## BeZnS2 (space group #26)
PBEsol results
static dielectric constant κ: 8.2

## SrPtZn (space group #187)
vdW-DF-C09 results
remark: doubtful
avg. Fermi velocity vF: 6.627 10⁵ m/s

## Zr4RuAlN2 (space group #187)
PET-MAD-S 1.6 (machine-learned potential) results
bulk modulus: 159 GPa

## Cs2MoOF5 (space group #107), -2.4% biaxial strain in the (001) plane
r2SCAN results
magnetic moment per atom: 0.11 μ_B/atom

## W8Hg (space group I4/mmm), +3.6% uniaxial strain along [001]
r2SCAN+SOC results
calculated band gap: 0.00 eV

## CrPt2 (space group #71)
optB86b-vdW results
remark: not the ground state; doubtful: it includes the strain energy of another functional's geometry
formation energy: -0.19 eV atom⁻¹

## Nb5Pd (space group Cmmm), -2% biaxial strain in the (010) plane
r2SCAN results
atomic volume: 17.1 A^3/atom

## ordered Ge0.5Si0.5O2 (space group #65), +1% biaxial strain in the (001) plane
PBEsol results
energy difference ΔE with respect to the unstrained lattice: 2.030 meV/atom
average in-plane stress (tensile positive): 4.174 GPa

## FrGaO2 (space group #122), -1.2% biaxial strain in the (001) plane
r2SCAN results
atomic volume: 18.4 A^3/atom

## Ba2Mg3In (space group R-3m), on the lattice of Ba2Mg3Al
HSE06 results
lowest Γ-point phonon frequency excluding acoustic modes (imaginary reported as negative): 79.78 cm⁻¹

## CdAlAsTe (space group #160)
mBEEF results
mh* (harmonic average over directions): 0.240 m0

## Mg3PtPd2 (space group #123)
PBEsol results
remark: without LO-TO splitting
highest Γ-point phonon frequency: 313 cm⁻¹

## InGa5NPSb4 (space group #25)
MACE-MPA-0 (machine-learned potential) results
formation energy: -0.13 eV atom⁻¹

## chalcopyrite AgGaSe2 (space group #122), +2.4% uniaxial strain along [110], other dimensions held
PBEsol results
lowest Γ-point phonon frequency excluding acoustic modes (imaginary reported as negative): 28.09 cm⁻¹

## SnCSi6 (space group Cm)
HSE06 results
electronic density of states near the Fermi level (within about 0.4 eV): 0.086 states/eV per atom
maximum phonon frequency at Γ (simulation cell): 736.3 cm⁻¹

## MnCu4In (space group #216)
GAM results
magnetic moment per atom: 0.71 μ_B/atom

## Pd2Si3 (space group #194), +1.2% uniaxial strain along [0001]
LDA results
electronic density of states near the Fermi level (within about 0.2 eV): 0.281 states/eV per atom
energy difference ΔE with respect to the unstrained lattice: 1.481 meV/atom
uniaxial stress (+ tensile, − compressive): 2.491 GPa

## MgTaN2 (space group #141)
TM results
electronic density of states near the Fermi level (within about 0.2 eV): 0.211 states/eV per atom

## beta-ZrSi, +3% biaxial strain in the (010) plane
PBEsol results
atomic volume: 18.1 A^3/atom
experimental value: unstrained ZrSi (Cmcm): volume 17.49 Å³/atom (diffraction)

## BeTe (space group F-43m)
r2SCAN results
atomic volume: 22.7 A^3/atom

## Ga5AlN2P4 (space group #156), -1.6% biaxial strain in the (11-20) plane
r2SCAN results
strain perpendicular to the (11-20) plane: 1.161 %

## ScAgSeTe (space group #166), on the lattice of YAgSeTe
HSE06 results
calculated band gap: 1.70 eV

## Sr2PtO4 (space group #65)
PBEsol results
atomic volume: 16.6 A^3/atom

## wurtzite CdSe (space group P63mc), at 8 GPa
Stillinger-Weber (force field) results
atomic volume: 24.4 A^3/atom
experimental value: CdSe (P63mc) at ambient pressure: volume 28.05 Å³/atom (diffraction)

## ZrCl4 (space group #121)
r2SCAN+D3(BJ) results
remark: without LO-TO splitting
highest Γ-point phonon frequency: 406 cm⁻¹

## ordered W0.8Mo0.2C (space group #187)
PET-OMat-S (machine-learned potential) results
remark: without LO-TO splitting
highest Γ-point phonon frequency: 739 cm⁻¹

## ordered MgSe0.5Te0.5 (space group #156), at 3 GPa
PBEsol results
lowest Γ-point phonon frequency excluding acoustic modes (imaginary reported as negative): 38.61 cm⁻¹
average lattice thermal conductivity at 300 K: 3.910 W/(m·K)
lattice thermal conductivity perpendicular to the c axis at 300 K: 4.007 W/(m·K)
lattice thermal conductivity in the c direction at 300 K: 3.717 W/(m·K)
mean κ_lat of the monoisotopic crystal at T = 300 K: 3.986 W/(m·K)

## HfSnO4 (space group #65), at 5 GPa
sX-LDA results
calculated band gap: 4.47 eV

## CdGa2SiAs4 (space group #121)
PBE0-1/3 results
atomic volume: 23.2 A^3/atom

## Ca2TeH2 (space group #139)
MS2 results
remark: doubtful: it includes the strain energy of another functional's geometry
formation energy: -1.09 eV atom⁻¹

## chalcopyrite AgInSe2 (space group I-42d), +1.5% biaxial strain in the (110) plane
PET-OMat-S (machine-learned potential) results
remark: without LO-TO splitting
highest Γ-point phonon frequency: 187 cm⁻¹
experimental value: unstrained AgInSe2 (I-42d): highest zone-centre phonon 219 cm⁻¹ (single crystal, polarised far-infrared reflectivity at room temperature)

## CrNb2CN2 (space group #71), -3% biaxial strain in the (010) plane
r2SCAN results
magnetic moment per atom: 0.00 μ_B/atom